Simulation summary

Task: estimate the DFT (PBE) result for diamond cubic silicon.
Answer: volume 20 Å³/atom
In the lab, it shows a volume of 20.02 Å³/atom (diffraction).

Q: What does GFN1-xTB (tight binding) give for carbon (space group R-3m) (+2.4% biaxial strain in the (0001) plane)?
A: The volume is 9 Å³/atom.
When unstrained C (Fd-3m) is measured, the volume is 5.67 Å³/atom (313 K, diffraction).

Q: What does PET-MAD-S 1.6 (machine-learned potential) give for fcc copper?
A: The volume is 11 Å³/atom.
As measured, Cu (Fm-3m) has a volume of 11.81 Å³/atom (diffraction).

Task: estimate the DFT (PBEsol) result for theta-CuAl2 (at 1.5 GPa).
Answer: volume 14 Å³/atom
As measured, CuAl2 (I4/mcm) at ambient pressure has a volume of 14.96 Å³/atom (diffraction).

Q: What does DFT-LDA give for WRu2Al (space group Fm-3m)?
A: The volume is 14 Å³/atom.

Q: What does rev-vdW-DF2 give for AlBN2 (space group Cm)?
A: The volume is 9 Å³/atom.

Task: estimate the DFT (PBEsol) result for PtRb2S2 (space group Immm).
Answer: volume 26 Å³/atom
In experiments on it, the volume is 26.33 Å³/atom (diffraction).

Task: estimate the DFT (PBEsol) result for D022 tantalum trialuminide (at 3 GPa).
Answer: volume 15 Å³/atom
Experiment gives TaAl3 (I4/mmm) at ambient pressure a volume of 15.75 Å³/atom (293 K, diffraction).

Task: estimate the r2SCAN meta-GGA result for rock-salt scandium arsenide (space group Fm-3m).
Answer: volume 21 Å³/atom
Experiment gives it a volume of 20.39 Å³/atom (diffraction).

Task: estimate the DFT (PBEsol) result for TaNbC2 (space group P4/nmm).
Answer: volume 11 Å³/atom

Task: estimate the LAK result for B2 IrY (space group Pm-3m).
Answer: volume 21 Å³/atom
In the lab, it shows a volume of 19.65 Å³/atom (diffraction).

Q: What does DFT-LDA give for Ti2CSn MAX phase (-2% uniaxial strain along [0001])?
A: The volume is 14 Å³/atom.

Q: What does DFT (PBEsol) give for AgCo2W (space group P4/mmm)?
A: The volume is 13 Å³/atom.

Task: estimate the DFT-LDA result for rock-salt sodium bromide (space group Fm-3m) (-1.5% biaxial strain in the (110) plane).
Answer: volume 24 Å³/atom
Measurements on unstrained NaBr (Fm-3m) find a volume of 26.65 Å³/atom (305 K, diffraction).

Task: estimate the MEAM (force field) result for AuCd-type PtMo.
Answer: volume 15 Å³/atom

Q: What does DFT (PBEsol) give for ZnCdS2 (space group R3m)?
A: The volume is 22 Å³/atom.

Task: estimate the PET-OMAD-S (machine-learned potential) result for GaIn3N4 (space group P-4m2).
Answer: volume 14 Å³/atom

Q: What does DFT (PBE) give for NiHfGe (space group F-43m)?
A: The volume is 17 Å³/atom.

Q: What does r2SCAN meta-GGA give for rock-salt lithium chloride (+3% biaxial strain in the (110) plane)?
A: The volume is 17 Å³/atom.
Measurements on unstrained LiCl (Fm-3m) find a volume of 17.00 Å³/atom (diffraction).

Task: estimate the PET-OMAD-S (machine-learned potential) result for B2 AgSc (space group Pm-3m) (+1% uniaxial strain along [001]).
Answer: volume 19 Å³/atom
Experiment gives unstrained AgSc (Pm-3m) a volume of 19.86 Å³/atom (diffraction).

Task: estimate the DFT (PBEsol) result for half-Heusler yttrium palladium bismuthide.
Answer: volume 24 Å³/atom

Task: estimate the PET-MAD-S 1.6 (machine-learned potential) result for Al2InP3 (space group I-4m2).
Answer: volume 22 Å³/atom

Q: What does DFT (PBEsol) give for body-centered cubic rubidium?
A: The volume is 86 Å³/atom.
Experimentally, Rb (Im-3m) has a volume of 87.10 Å³/atom (5 K, diffraction).

Task: estimate the r2SCAN meta-GGA result for Al4AsP3 (space group P-43m).
Answer: volume 21 Å³/atom